In4GaTe4Se (Imm2, no. 44), neutral indium-on-tellurium antisite defect (site 2 of 4), 30-site supercell by mBEEF => DOS near E_F (about ±0.4 eV) 0.354 states/eV per atom
Ga2SeS (Pmn21, no. 31), substitutional arsenic impurity at the selenium site (site 1 of 2), sublattice concentration 1/8 by MACE-MPA-0+D3(BJ) (machine-learned potential) => ΔE_sub 1.44 eV
Cd4Zn2STe5 (P1, no. 1), substitutional magnesium impurity at the zinc site (site 1 of 2), sublattice concentration 1/6 by PBEsol+D3(BJ) (remark: doubtful: it includes the strain energy of another functional's geometry) => ΔE_sub -1.22 eV
Ta2Mo13 (P-1, no. 2), neutral vacant molybdenum site (site 4 of 7), 30-site supercell by DFT-HSE06 => DOS near E_F (about ±0.4 eV) 0.477 states/eV per atom
Ca2HFBrCl (I212121) by optB88-vdW => formation energy referenced to the P-4m2 phases of Ca2HFBr2 and Ca2HFCl2 10.21 meV/atom, shear modulus (VRH average) 20.41 GPa, E_Hill 51.07 GPa, highest Γ-point phonon frequency of the simulation cell 994.8 cm^-1, Poisson's ratio (Voigt–Reuss–Hill average) 0.251
Pb5SSe3Te (I4mm, no. 107), (100)-oriented surface, 6.5 Å thick film by DFT-PBEsol => E_vac − E_CBM 4.08 eV
Mg2Rh5GaB2 (P4/mbm), In substituting for Ga, 1 in 4 by r2SCAN+SOC => ΔE_sub 1.02 eV
B2 GdCu by DFT-HSE06 => DOS near E_F (about ±0.2 eV) 0.559 states/eV per atom, electron spin polarization in an energy window around E_F 7.89 %, maximum site-projected spin moment 7.147 Bohr magnetons
Cu2SiO3 (Cmc21, no. 36), substitutional aluminum impurity at the silicon site, sublattice concentration 1/6 by DFT-HSE06 (remark: doubtful: it includes the strain energy of another functional's geometry) => ΔE_sub 0.82 eV
BaPd2Ge (P63/mmc), (11-20) surface, 10.9 Å film by BLYP (remark: doubtful: it includes the strain energy of another functional's geometry) => surface energy per unit area 0.52 J m⁻²
Mg3In2Ga (Cmmm, no. 65), (010)-oriented surface, 20.4 Å thick film by DFT-r2SCAN => WF 3.87 eV
Ti2CrSi2 (P4/mbm) by DFT (LDA) => E_form -0.68 eV per atom
alpha-ZrI2 (P21/m), sheet, 2 layers by rVV10 => m_e* 0.67 m₀
Ba2PtZn2 (C2/m, no. 12), substitutional nickel impurity at the platinum site, sublattice concentration 1/6 by N12 => DOS near E_F (about ±0.4 eV) 0.658 states/eV per atom
LiSr2RuO6 (I4/m, no. 87), (100)-oriented surface, 5.4 Å thick film by PBEsol+DMFT => calculated electronic band gap 0.00 eV
zinc germanate (I41/amd, no. 141), substitutional bismuth impurity at the germanium site, sublattice concentration 1/4 by vdW-DF2 => ΔE_sub 2.08 eV
Hg2SnGeAs4 (Fmm2, no. 42) by DFT-PBEsol => atomic volume 26.8 Å^3/atom
La4Te3S (R-3m), (11-20) surface, 6.5 Å film by DFT-HSE06 (remark: doubtful) => WF 2.58 eV
Ti5RuAlC3 (R3m) by DFT-PBEsol => DOS near E_F (about ±0.4 eV) 0.465 states/eV per atom
Fe6NiPtN2 (Fm-3m) by DFT-r2SCAN (remark: doubtful: two programs disagree under PBEsol) => Poisson's ratio (Voigt–Reuss–Hill average) 0.364, polycrystalline P-wave velocity 5.680 km s⁻¹
MnFe2F8 (I-42m), (110) surface, 10.0 Å film by PBEsol+DMFT (remark: not the ground state) => max. long-lived d moment (PM state) 4.917 Bohr magnetons, maximum instantaneous local moment of a d shell 4.925 Bohr magnetons
HfTiZr2Se2O10 (Cm, no. 8) by vdW-DF-C09 (remark: doubtful: it includes the strain energy of another functional's geometry) => E_form -2.56 eV per atom
Ti2CoIn (P-1, no. 2) by DFT-r2SCAN => unit-cell edge length a 3.094 Å, b 6.457 Å, length of lattice vector c 6.935 Å, ρ 6.701 g/cm^3, mean nearest-neighbor separation 2.450 Å, mean interatomic distance between cobalt and its 9 nearest neighbouring atoms 2.537 Å
Cd4S3Se (C2/m, no. 12) by DFT (LDA) => DOS near E_F (about ±0.2 eV) 0.229 states/eV per atom
Rh4LiSn7 (C2/m, no. 12), pair in the close arrangement by DFT-PBEsol (remark: doubtful) => energy change ΔE on forming the pair from isolated defects 0.182 eV
KAuH3 (I4/mmm, no. 139), substitutional calcium impurity at the potassium site, sublattice concentration 1/8 by DFT-r2SCAN (remark: doubtful) => net μ_spin per cell 0.400 Bohr magnetons, maximum site-projected spin moment 0.018 Bohr magnetons
Sc3Pd2Al3Si (P-62m) by PET-MAD-S 1.6 (machine-learned potential) => lowest optical phonon frequency at Γ (imaginary shown as negative) 114.1 cm^-1
SrCaPd4Sn2 (P-6m2), Ba substituting for Ca, 1 in 4 by BEEF-vdW => DOS near E_F (about ±0.4 eV) 0.521 states/eV per atom
RbK3Na2As2 (P3m1), (11-20) surface, 10.6 Å film by r2SCAN+rVV10 => surface energy per unit area 0.40 J m⁻²
zinc peroxide (Pa-3, no. 205) by DFT-HSE06 => calculated max. energy gap near E_F 4.512 eV, calculated E_gap (HOMO-LUMO) 4.512 eV; vs expt.: ZnO2 (Pa-3): band gap 4.6 eV (nanostructure, optical absorption)
Zr3TiPt4Pd8 (I4/mmm) by r2SCAN+SOC => formation energy referenced to the P4/mmm phases of ZrPtPd2 and TiPtPd2 3.213 meV/atom
In2GeSTe2 (P3m1, no. 156), (11-20)-oriented surface, 4.1 Å thick film by DFT-r2SCAN => E_vac − E_CBM 4.20 eV